First-principles data

GGA-PBE predicts that Co1 Ge2 Pd3 Si2 (space group Pm, #6) has a volume per atom of 15 A^3/atom. PET-OMat-S (machine-learned potential) predicts that As1 In4 P2 Sb1 (space group R3m, #160) has a Voigt–Reuss–Hill shear modulus of 24.79 GPa, a VRH-averaged elastic modulus E of 63.21 GPa, an elastic constant C$_{11}$ of 81.02 GPa, an elastic constant C$_{12}$ of 29.21 GPa, an elastic constant C$_{13}$ of 26.76 GPa and an elastic constant C$_{33}$ of 93.99 GPa. GGA-PBEsol predicts that Al1 C2 Ga1 Mn4 (space group P$\bar{6}$m2, #187) has a volume per atom of 11 A^3/atom. LDA predicts that C2 Ti1 W1 (space group R$\bar{3}$m, #166) (at the lattice parameters of ZrWC$_2$) has a mean NN distance of 2.226 Å and a Ti-site bond length averaged over the 6 nearest neighbours of 2.238 Å. PBEsol+D3(BJ) predicts that a two-dimensional structure of arsenic(III) oxide has an ionisation energy of 6.2 eV. SevenNet-l3i5 (machine-learned potential) gives C2 N1 Ta3 W3 (space group P3, #143) a lowest optical-branch frequency at the BZ center (negative for an imaginary mode) of 84.94 cm^-1. GGA-PBEsol gives Mn3 Sb4 W1 (space group P2/m, #10) a volume per atom of 19 A^3/atom. Experiment gives SiO2 (phase not stated) a formation enthalpy of -911 kJ/mol (298 K, crystalline). rSCAN gives silica (space group Imma, #74) (remark: doubtful: it includes the strain energy of another functional's geometry) a heat of formation of -3.1 eV per atom. GGA-PBE predicts that a sheet of Ga2TeSe (remark: doubtful) has an electron affinity (EA) of 3.9 eV. GGA-PBE predicts that Cd3 S4 Zn1 (space group P3m1, #156) has a volume per atom of 25 A^3/atom. As measured, Mg1 O2 Zn1 (alloy, P63mc) has a band gap of 4.5 eV (film). r2SCAN+D3(BJ) gives Mg1 O2 Zn1 (space group R$\bar{3}$m, #166) (-2% axial strain in the [0001] direction) a calculated lowest direct band-gap energy E$_{dir}$ of 3.826 eV. r²SCAN gives Ge2 Hf1 Pt1 (space group Pmn2$_1$, #31) (+2% equibiaxial strain in (001)) a mean density of states in a window of roughly ±0.2 eV centred on E$_F$ of 0.355 states/eV per atom, a strain energy per atom of 7.817 meV per atom and a direction-averaged in-plane stress σ$_{ip}$ (positive for tension) of 3.477 GPa. GFN1-xTB (tight binding) gives N7 Ti6 Zr1 (space group C2/m, #12) (-0.8% equibiaxial strain in (001)) a strain energy per atom of 1.181 meV per atom and a direction-averaged in-plane stress σ$_{ip}$ (positive for tension) of -3.475 GPa. GGA-PBEsol gives AuAlSe2 (space group R3m) a mean density of states in a window of roughly ±0.2 eV centred on E$_F$ of 0.160 states/eV per atom and an average Fermi velocity of 3.562 10⁵ m/s. SevenNet-0 (machine-learned potential) gives Ge1 Si7 Sn4 (space group Cm, #8) a heat of formation of 0.1 eV per atom. SevenNet-l3i5 (machine-learned potential) gives Nb2 S5 (space group C2/m, #12) a Voigt–Reuss–Hill shear modulus of 8.42 GPa and a VRH-averaged elastic modulus E of 22.28 GPa.